{"compound": "monoclinic Al8P3As5", "space_group": "Cm", "system": "Cm ordered phase, 50% dissimilar pairs", "method": "PBE", "crystal density [g cm⁻³]": 3.154, "nearest-neighbor distance averaged over all atoms [Å]": 2.423, "lattice parameter along the a axis [Å]": 26.16, "b lattice parameter [Å]": 3.994, "unit-cell edge length c [Å]": 6.912, "angle between the a and c axes of the conventional cell [deg]": 95.02}
{"compound": "tetragonal InYN2", "space_group": "P4/mmm", "method": "MACE-MPA-0 (machine-learned potential)", "B0 [GPa]": 148}
{"compound": "K2TaNbO6", "space_group": "P4mm", "system": "+1% biaxial strain in the (001) plane", "method": "PBE", "volume per atom [Å³/atom]": 13.3}
{"compound": "tetragonal Ti2Ge2SeS", "space_group": "P4mm", "system": "at the lattice parameters of Zr2Ge2SeS", "method": "PBE", "computed energy band gap [eV]": 0.00}
{"compound": "tetragonal Ga4InSb5", "space_group": "I-4m2", "method": "revPBE+D3(BJ)", "volume per atom [Å³/atom]": 29.7}
{"compound": "anatase-type ZrO2", "space_group": "I41/amd", "method": "PBE", "formation energy from the elements [eV per atom]": -3.38, "observed": "ZrO2 (monoclinic, P21/c): formation enthalpy = -1094.3 kJ/mol (298 K)"}
{"compound": "griceite (LiF)", "system": "under biaxial strain of +1% in the (001) plane, other dimensions fixed", "method": "PBE", "remark": "without LO-TO splitting", "ω_max(Γ) [cm-1]": 274, "observed": "unstrained LiF (Fm-3m): highest zone-centre phonon = 305.2 cm⁻¹"}
{"compound": "monoclinic Co4GeSi3", "space_group": "Pm", "method": "PBEsol", "net magnetization [μB/atom]": 0.07}
{"compound": "Ni", "space_group": "Fm-3m", "method": "PBEsol", "elastic constant C12 [GPa]": 185.6, "elastic constant C44 [GPa]": 152.3, "highest spin moment of any atom [Bohr magnetons]": 0.708, "isotropic Poisson ratio (VRH)": 0.293, "vL (polycrystal) [km/s]": 6.370, "speed of sound (shear waves, polycrystal) [km/s]": 3.446, "observed": "C12 = 154.9 GPa (fcc, 298 K), C44 = 124.7 GPa (single crystal, 293 K, adiabatic), ordered moment = 0.62 μB (for Ni, neutron scattering), Poisson's ratio = 0.31 (polycrystal, 295 K), longitudinal speed of sound = 6.04 km/s (polycrystal, 295 K), transverse speed of sound = 3 km/s (polycrystal, 295 K)"}
{"compound": "tetragonal Pd5CoFe2", "space_group": "P4/mmm", "method": "PBEsol", "remark": "doubtful: the average over energy may be far from the value at the Fermi level itself, and can even change the other way", "electronic DOS in a window of about ±0.2 eV centered on the Fermi energy [states/eV per atom]": 0.698, "near-EF spin polarization [%]": -54.75}
{"compound": "L10 CuAu", "system": "biaxially strained by -0.5% in the (001) plane", "method": "LDA", "remark": "without LO-TO splitting", "ω_max(Γ) [cm-1]": 211}
{"compound": "Ti2TaNbRu4", "space_group": "P4/mmm", "system": "+2% uniaxial strain along [110]", "method": "PBE", "computed energy band gap [eV]": 0.00}
{"compound": "rhombohedral TiOF", "space_group": "R-3m", "system": "biaxially strained by +0.5% in the (0001) plane", "method": "SCAN", "net magnetization [μB/atom]": 0.33}
{"compound": "orthorhombic Al2SbAs", "space_group": "Pmn2_1", "method": "HSE06@PBE", "computed smallest direct gap [eV]": 1.445}
{"compound": "rhombohedral SnMg2GeO6", "space_group": "R3", "method": "PBE+D3(BJ)", "volume per atom [Å³/atom]": 10.7}
{"compound": "orthorhombic Ge3Si5", "space_group": "Pmm2", "method": "PBE0", "computed smallest direct gap [eV]": 1.822}
{"compound": "monoclinic CdZnMg4O6", "space_group": "Pm", "system": "biaxially strained by -0.5% in the (001) plane", "method": "r²SCAN", "lattice parameter along the a axis [Å]": 5.262, "b lattice parameter [Å]": 3.027, "unit-cell edge length c [Å]": 7.508, "crystal density [g cm⁻³]": 5.153, "nearest-neighbor distance averaged over all atoms [Å]": 2.107, "shortest Mg–neighbor distance in the first coordination shell [Å]": 2.063}
{"compound": "ZrBr2", "system": "freestanding sheet", "method": "HSE06", "ionisation energy [eV]": 4.76}
{"compound": "bixbyite In2O3", "space_group": "Ia-3", "method": "HSE06@PBE", "computed smallest direct gap [eV]": 2.505, "observed": "band gap = 2.7 eV (cubic bixbyite, single crystal, photoemission)"}
{"compound": "monoclinic Nb2TaC3", "space_group": "P2/m", "method": "PET-OMat-S (machine-learned potential)", "B0 [GPa]": 294}
{"compound": "tetragonal Nb2NaCsO6", "space_group": "P4/mmm", "method": "r²SCAN", "formation energy from the elements [eV per atom]": -2.58}
{"compound": "1T-SnS2", "system": "at 4.5 gigapascals", "method": "PBE+D3(BJ)", "remark": "without LO-TO splitting", "ω_max(Γ) [cm-1]": 341, "observed": "SnS2 (P-3m1) at ambient pressure: highest zone-centre phonon = 339 cm⁻¹ (single crystal, room-temperature far-infrared reflectivity)"}
{"compound": "rhombohedral ReSTe", "space_group": "R3m", "method": "PBE+D3(BJ)", "formation energy from the elements [eV per atom]": -0.09}
{"compound": "trigonal TaSi2CGe2", "space_group": "P3m1", "system": "biaxially strained by -1.5% in the (0001) plane", "method": "PBE", "volume per atom [Å³/atom]": 17.6}
{"compound": "cubic Cr4C3N", "space_group": "Pm-3m", "system": "at the lattice parameters of Nb4C3N", "method": "PBEsol", "B0 [GPa]": 63}
{"compound": "monoclinic NiPt2TiSi4", "space_group": "Pm", "system": "biaxially strained by +2.4% in the (010) plane", "method": "PBEsol", "volume per atom [Å³/atom]": 14.6}
{"compound": "tetragonal Mo2TaTi", "space_group": "P4/mmm", "method": "r²SCAN", "volume per atom [Å³/atom]": 16.3}
{"compound": "hexagonal MoWSe2Te2", "space_group": "P-6m2", "method": "SevenNet-0+D3(BJ) (machine-learned potential)", "formation energy from the elements [eV per atom]": -0.43}
{"compound": "orthorhombic HgGeMgO3", "space_group": "Pmm2", "system": "at 12 gigapascals", "method": "PBEsol", "volume per atom [Å³/atom]": 11.5}
{"compound": "TiWO5", "space_group": "I4mm", "method": "PBEsol", "remark": "doubtful", "effective mass of electrons [m_e]": 0.35}
{"compound": "tetragonal Pd2LaGe2", "space_group": "I4/mmm", "system": "applied [100]–[001] shear of +2.25%", "method": "r²SCAN", "nearest-neighbor distance averaged over all atoms [Å]": 2.676, "shortest La–neighbor distance in the first coordination shell [Å]": 3.296, "distance from lanthanum to the furthest atom in its first coordination sphere [Å]": 3.402}
{"compound": "trigonal Sn5Ge3C4", "space_group": "P3m1", "method": "MACE-MPA-0 (machine-learned potential)", "remark": "without LO-TO splitting", "ω_max(Γ) [cm-1]": 924}